Calculated properties

With PET-MAD-S 1.6 (machine-learned potential), we obtain for Bi2Al4O9 [No. 55] (biaxially strained by +1% in the (001) plane) a volume of 12.1 Å^3/atom. In experiments on unstrained Bi2Al4O9 (Pbam), the volume is 11.91 Å³/atom (300 K, diffraction). Calculations on MgZn3O4 [R-3m] with DFT-PBE yield a volume of 10.0 Å^3/atom. Calculations on ordered Mg0.2Hg0.8S [No. 82] with PET-MAD-S 1.6 (machine-learned potential) yield a volume of 25.4 Å^3/atom. With PBE+D3(BJ), we obtain for AlB2P3 [P-3m1] a volume of 15.1 Å^3/atom. Calculations on B2NP [Amm2] (at 3 GPa) with GFN1-xTB (tight binding) yield a volume of 11.1 Å^3/atom. Calculations on Au2Cl3 [No. 167] with PET-OMAD-S (machine-learned potential) yield a volume of 22.0 Å^3/atom. Calculations on ordered Sn0.5Ge0.5O2 [No. 13] (biaxially strained by -1% in the (001) plane) with PET-MAD-S 1.6 (machine-learned potential) yield a volume of 10.3 Å^3/atom. Calculations on trigonal Cs3Bi2Br9 with PET-MAD-S 1.6 (machine-learned potential) yield a volume of 39.6 Å^3/atom. Experimentally, it has a volume of 38.79 Å³/atom (diffraction).